- Cr8InGa [P4/m], 1 + 1 superlattice: r2SCAN (remark: not the ground state; doubtful) calculated density 8.072 g/cm³, ⟨d_NN⟩ 2.417 angstrom, lattice constant a 6.514 angstrom, lattice parameter c 2.911 angstrom, mean Ga–neighbor distance (14 nearest neighbors) 2.667 angstrom, mean In–neighbor distance (14 nearest neighbors) 2.775 angstrom
- LiCaCl3 [R3c]: PBEsol mean atomic volume 22.6 Å3/atom
- YLuTa2N4 [P-6m2], 2/2 superlattice: MACE-MPA-0 (machine-learned potential) mean atomic volume 11.7 Å3/atom
- MgTiO3 [Cmcm]: SevenNet-0 (machine-learned potential) Debye temperature from elastic constants 531.7 K; vs lab value: MgTiO3 (R-3): Debye temperature 687 K (from elastic constants, from the density and sound velocities measured by Liebermann)
- Sc2SeSF2 [P21/m], 2/2 superlattice: PET-MAD-S 1.6 (machine-learned potential) bulk modulus B 109 GPa
- SnSe2 [I-42d]: PBEsol+D3(BJ) (remark: doubtful: it relaxed to a cell whose proportions differ from the given one's by over 8%) E_onset (α = 10 μm⁻¹) 1.569 eV, reflectance at 589 nm 37.37 %, optical constant n at 589 nm 3.248, absorption index k at 589 nm 1.642, optical constant n at 193 nm 1.436, absorption index k at 193 nm 2.174; vs lab value: SnSe2 (P-3m1): refractive index 2.88 (at 589 nm, least principal value)
- Mo2RhNi [Pmmn]: r2SCAN calculated bandgap energy 0.00 eV
- YLuAg2Te4 [P-3m1], 1/1 superlattice: TASK calculated bandgap energy 1.39 eV
- ordered YSi1.5Ge1.5 [Amm2], 1/1 superlattice: HISS mean atomic volume 19.5 Å3/atom
- NpO2F2, sheet, two layers, parallel, O over O: HSE06 magnetic moment per atom 0.20 μ_B/atom
- BaSnN2 [I-42d]: r2SCAN directionally averaged hole effective mass (harmonic mean) 1.360 mₑ
- SiGeSe2S2 [P21], 2/2 superlattice: HSE06+D3 mean S–neighbor distance (2 nearest neighbors) 2.180 angstrom, mean Se–neighbor distance (2 nearest neighbors) 2.314 angstrom
- Gd2B3C2 [Cmmm]: PBEsol calculated bandgap energy 0.00 eV
- Ag2BrI, sheet, two layers, parallel, I over a hollow: r2SCAN+D3(BJ) (remark: doubtful) ionization potential (IP) 6.34 eV
- WFePt2 [P4/mmm]: LDA magnetic moment per atom 0.79 μ_B/atom
- BaMg2Co [Cmcm]: MACE-MPA-0 (machine-learned potential) Debye temperature from elastic constants 259.9 K
- YLu [P-6m2], 3 + 3 superlattice: optB88-vdW (remark: doubtful: it includes the strain energy of another functional's geometry) formation energy from the elements 0.01 eV/atom
- Y3ZrIr4 [P4/mmm]: MS0 (remark: doubtful: it includes the strain energy of another functional's geometry) formation energy from the elements -0.76 eV/atom
- ZrGeO4 [Cmmm]: PBEsol formation energy from the elements -2.56 eV/atom
- CsBiTe2 [R3m]: PBEsol formation energy from the elements -0.61 eV/atom
- BaCaAg [Cmcm]: r2SCAN calculated bandgap energy 0.00 eV
- Ca2CdZnSe2S2 [Pmm2], 1/1 superlattice: r2SCAN mean atomic volume 28.3 Å3/atom
- In4HgSeS2 [P2/m]: LDA electronic density of states near the Fermi level (within about 0.4 eV) 0.371 states/eV per atom
- VPdPt [Pmmm], 1/1 superlattice: PBEsol electronic density of states near the Fermi level (within about 0.4 eV) 0.761 states/eV per atom, shear modulus (VRH average) 112.4 GPa, Hill Young's modulus E_H 293.6 GPa, Poisson's ratio ν_H in the Hill approximation 0.306, longitudinal wave velocity of the polycrystalline aggregate 5.368 km s⁻¹, isotropic aggregate V_S 2.840 km s⁻¹
- Ni2CuPb [Pmmn]: vdW-DF2 (remark: doubtful: it includes the strain energy of another functional's geometry) formation energy from the elements 0.32 eV/atom
- WN2 [P-6m2]: HSE06 calculated bandgap energy 1.65 eV
- BaLa2O2 [I4/mmm]: r2SCAN electronic density of states near the Fermi level (within about 0.4 eV) 0.887 states/eV per atom
- MnSeS [P3m1], 3 + 3 superlattice: mBEEF magnetic moment per atom 1.00 μ_B/atom
- Mn2SSe2, sheet, two layers, parallel, Se over Se: r2SCAN magnetic moment per atom 1.60 μ_B/atom
- tetragonal scheelite BiVO4: sX-LDA calculated bandgap energy 3.20 eV
- LaAuCuGaSn [P4/nmm], 1/1 superlattice: PBEsol electronic density of states near the Fermi level (within about 0.4 eV) 0.489 states/eV per atom
- AuAlZn [P4/nmm], 1/1 superlattice: r2SCAN formation energy from the elements -0.31 eV/atom